Ca₂MgGaN₃ (space group Cm, #8) by DFT (LDA) -> volume 14 Å³/atom
rock-salt tin telluride by DFT (r2SCAN) -> volume 32 Å³/atom; vs measured: volume 31.11 Å³/atom (diffraction)
ZnBe(CN2)2 (space group C222) by hybrid DFT (HSE06) -> volume 11 Å³/atom
NaOs2O5Cl2 (space group I4/mmm) by DFT (r2SCAN) -> volume 16 Å³/atom
Ti₂AsSe (space group P-6m2, #187) by DFT-PBEsol -> volume 17 Å³/atom
LaHfNS₂ (space group Pnma, #62) by DFT (r2SCAN) -> volume 20 Å³/atom
RbLuHfO4 (space group P2/m) by r2SCAN+rVV10 -> volume 18 Å³/atom
LaPd3Ga2 (space group P6mm) by DFT (r2SCAN) -> volume 18 Å³/atom
NaI (space group P63/mmc) by r2SCAN+rVV10 -> volume 33 Å³/atom; vs measured: NaI (Fm-3m): volume 33.90 Å³/atom (diffraction)
Ba₂Pt (space group P4₂/mnm, #136) by rev-vdW-DF2 -> volume 43 Å³/atom
CsBrF (space group Pmma, #51) by DFT (r2SCAN) -> volume 31 Å³/atom
TlAgSe (space group Pnma, #62) by DFT (r2SCAN) -> volume 25 Å³/atom; vs measured: volume 25.11 Å³/atom (diffraction)
PbTa₂Te₄ (space group R-3m, #166) by r2SCAN+rVV10 -> volume 28 Å³/atom
FeNbN₂ (space group P6₃/mmc, #194) by DFT (r2SCAN) -> volume 10 Å³/atom
Na₃YBi₂ (space group P-3m1, #164) by r2SCAN+rVV10 -> volume 27 Å³/atom
ThNiPb (space group F-43m, #216) by DFT (r2SCAN) -> volume 24 Å³/atom